DFT results

| compound | space group | theory | result | expt. |
|---|---|---|---|---|
| cubic O3Sc2 | - | PBE0 | polycrystalline shear modulus G 89.4 GPa; Young's modulus (isotropic average) 231 GPa; isotropic Poisson ratio ν 0.291; C11 293 GPa; C12 129 GPa; C13 129 GPa | shear modulus 90 GPa (cubic, 293 K), Young's modulus 229 GPa (powder, sonic resonance), Poisson's ratio 0.288 (polycrystal, 99.8% dense, ultrasonic pulse-echo) |
| rhombohedral AlO3Pr | R-3c | BEEF-vdW | polycrystalline shear modulus G 118 GPa; Young's modulus (isotropic average) 292 GPa; isotropic Poisson ratio ν 0.235; C11 348 GPa; C12 116 GPa; C13 84.0 GPa | - |
| AlC3Nb4 MAX phase | - | BEEF-vdW | polycrystalline shear modulus G 147 GPa; Young's modulus (isotropic average) 360 GPa; isotropic Poisson ratio ν 0.222; C11 421 GPa; C12 122 GPa; C13 128 GPa | shear modulus 127 GPa, Young's modulus 306 GPa, Poisson's ratio 0.2 (413 MAX phase) |
| YAG (Al5O12Y3) | Ia-3d | DFT-LDA | polycrystalline shear modulus G 112 GPa; Young's modulus (isotropic average) 282 GPa; isotropic Poisson ratio ν 0.258; C11 344 GPa; C12 120 GPa; C13 120 GPa | shear modulus 114 GPa (garnet), Young's modulus 283.6 GPa (ceramic), Poisson's ratio 0.25 (single crystal, 295 K, from measured single-crystal elastic constants), C11 333 GPa (cubic), C12 113 GPa (cubic) |
| orthorhombic Fe2O4Ti | Imma | vdW-DF-cx | polycrystalline shear modulus G 43.0 GPa; Young's modulus (isotropic average) 119 GPa; isotropic Poisson ratio ν 0.385 | - |
| rock-salt SnTe | Fm-3m | SCAN | polycrystalline shear modulus G 30.6 GPa; Young's modulus (isotropic average) 74.2 GPa; isotropic Poisson ratio ν 0.213; C11 126 GPa; C12 1.5 GPa; C13 1.5 GPa | shear modulus 20.8 GPa (isotropic average of measured elastic constants), Young's modulus 51.2 GPa (ultrasonic pulse echo), Poisson's ratio 0.267 (isotropic average of measured elastic constants), C11 112.5 GPa (298 K), C12 2.1 GPa (298 K) |
| Pt | - | r2SCAN+D3 | polycrystalline shear modulus G 55.5 GPa; Young's modulus (isotropic average) 156 GPa; isotropic Poisson ratio ν 0.409; C11 348 GPa; C12 254 GPa; C13 254 GPa | shear modulus 63.12 GPa (298 K), Young's modulus 169 GPa (fcc, 293 K, dynamic), Poisson's ratio 0.38 (polycrystal, 295 K), C11 346.7 GPa (fcc, 298 K), C12 250.7 GPa (single crystal, 300 K) |
| CaZn2 | Imma | BLYP | polycrystalline shear modulus G 15.6 GPa; Young's modulus (isotropic average) 40.9 GPa; isotropic Poisson ratio ν 0.310; C11 66.6 GPa; C12 36.8 GPa; C13 25.2 GPa | - |
| monoclinic B3Ca4GdO10 | Cm | optB86b-vdW | polycrystalline shear modulus G 41.4 GPa; Young's modulus (isotropic average) 110 GPa; isotropic Poisson ratio ν 0.325; C11 168 GPa; C12 67.3 GPa; C13 83.5 GPa | - |
| antifluorite Be2B | Fm-3m | BEEF-vdW | polycrystalline shear modulus G 110 GPa; Young's modulus (isotropic average) 265 GPa; isotropic Poisson ratio ν 0.209; C11 270 GPa; C12 92.8 GPa; C13 92.8 GPa | shear modulus 123 GPa (ceramic, ultrasonic velocity) |
| cubic ILi | Fm-3m | RPBE | polycrystalline shear modulus G 9.92 GPa; Young's modulus (isotropic average) 24.9 GPa; isotropic Poisson ratio ν 0.253; C11 25.3 GPa; C12 12.5 GPa; C13 12.5 GPa | shear modulus 10.89 GPa (rock salt, single crystal, 295 K, Hill average of single-crystal constants, ultrasonic pulse), Young's modulus 27.45 GPa (NaCl structure, polycrystal, 298 K, Voigt-Reuss-Hill average of single-crystal constants, from single-crystal elastic constants), Poisson's ratio 0.261 (rock salt, single crystal, 295 K, Hill average of single-crystal constants, ultrasonic pulse), C11 28.5 GPa (300 K), C12 14 GPa (300 K) |
| tetragonal Ni3P | I-4 | PBE+U | polycrystalline shear modulus G 48.8 GPa; Young's modulus (isotropic average) 133 GPa; isotropic Poisson ratio ν 0.365; C11 228 GPa; C12 135 GPa; C13 129 GPa | - |